First-principles data

When Al7Sb5As2 [R3m] (-2% biaxial strain in the (0001) plane) is calculated with PET-OMAD-S (machine-learned potential), the energy relative to the unstrained cell is 7.836 meV/atom and the mean in-plane stress, positive in tension is -2.340 GPa.
We ran HSE06+D3(BJ) on SnCl2O3S2 [P3121] and found that its calculated band gap is 1.58 eV.
We ran r2SCAN meta-GGA on intermetallic Ta3Nb2Fe [Cmmm, orthorhombic] (spins alternating (010) planes) and found that its density is 12.85 g/cm³ and its mean distance to the nearest neighbour is 2.757 Å.
We ran HSE06 hybrid DFT on Zr2AuAl3 [R-3m] and found that its volume is 17.6 Å³/atom.
When SrLaAsSe [P2/m] is calculated with HSE06 hybrid DFT, the energy relative to the R3m order is 19.54 meV/atom.
We ran DFT (PBEsol) on intermetallic Y3FeIn [Pm-3m, cubic] and found that its density is 5.612 g/cm³, its mean distance to the nearest neighbour is 2.739 Å, its lattice constant a is 5.058 Å and its mean distance from the Y site to its 2 nearest neighbours is 2.529 Å.
When the ruthenium antimonide RuSb4 [C2221, orthorhombic] is calculated with HSE06 hybrid DFT, the volume is 25.0 Å³/atom.
We ran HSE06 hybrid DFT on half-Heusler PtTiGe (+1.2% biaxial strain in the (110) plane) (remark: doubtful) and found that its mean electron mass is 1.73 m_e.
We ran r2SCAN meta-GGA on BeHg2ZnTe4 [P-4m2] and found that its mean electron mass is 0.07 m_e.
When intermetallic Ni3In [Pm-3m, cubic] (+1.5% shear strain between [001] and [110]) is calculated with r2SCAN meta-GGA, the calculated band gap is 0.00 eV. Experimentally, unstrained Ni3In (P63/mmc) has a band gap of 0 eV (a metal, no gap).
We ran PET-OMAD-S (machine-learned potential) on the lithium hafnium sulfide Li4HfS4 [I-42m, tetragonal] and found that its bulk modulus is 26 GPa.
We ran DFT (PBEsol) on NiSr2O2Cl2 [I4/mmm, tetragonal] (spins alternating (001) planes) and found that its lattice constant a is 3.855 Å, its lattice constant c is 16.00 Å, its density is 4.704 g/cm³ and its mean distance to the nearest neighbour is 2.404 Å. Experimentally, NiSr2O2Cl2 (I4/mmm) has a = 4.039 Å (295 K, synchrotron powder XRD).
When tetragonal strontium tungstate (+3% uniaxial strain along [110]) is calculated with r2SCAN meta-GGA, the energy relative to the unstrained cell is 3.746 meV/atom and the uniaxial stress, positive in tension is 2.720 GPa.
We ran PET-OMat-S (machine-learned potential) on Ta4CoAl3 [Cm] and found that its volume is 16.3 Å³/atom.
When Sc2O3 [Pbcn] is calculated with DFT (PBEsol), the mean electron mass is 1.36 m_e.
We ran r2SCAN meta-GGA on intermetallic W3MoCu2Al10 [P4/mmm, tetragonal] (+1% biaxial strain in the (001) plane) and found that its calculated band gap is 0.00 eV.
We ran r2SCAN meta-GGA on Nb3W3Ga2 [R32] (+1.5% biaxial strain in the (11-20) plane) and found that its lattice constant c is 8.852 Å, its density is 12.24 g/cm³, its mean distance to the nearest neighbour is 2.606 Å, its shortest distance from W to its first shell of neighbours is 2.518 Å and its longest distance from W to its first shell of neighbours is 3.200 Å.
We ran rev-vdW-DF2 on HfZrV2Se8 [P2/m] (at 3 GPa) and found that its net moment is 0.17 μB/atom.
When the barium tin chloride BaSnCl4 [P4/mmm, tetragonal] is calculated with r2SCAN meta-GGA, the elastic Debye temperature is 181.4 K.
When intermetallic V3Al [P4/mmm, tetragonal] is calculated with r2SCAN meta-GGA, the energy of formation is -0.17 eV/atom.
We ran r2SCAN meta-GGA on the cesium gallium fluoride Cs3GaF6 [I4/mmm, tetragonal] and found that its energy of formation is -2.99 eV/atom.
We ran RPA@r²SCAN on the strontium magnesium titanium nitride SrMgTi2N4 [P4mm, tetragonal] and found that its energy of formation is -1.22 eV/atom.
When Pd2Sr2TeSeO12 [C2, monoclinic] is calculated with DFT-LDA, the mean electron mass is 2.33 m_e.
We ran DFT (PBEsol) on bilayer nickelate La326 and found that its volume is 13.4 Å³/atom. Measurements on it find a volume of 13.83 Å³/atom (298 K, diffraction).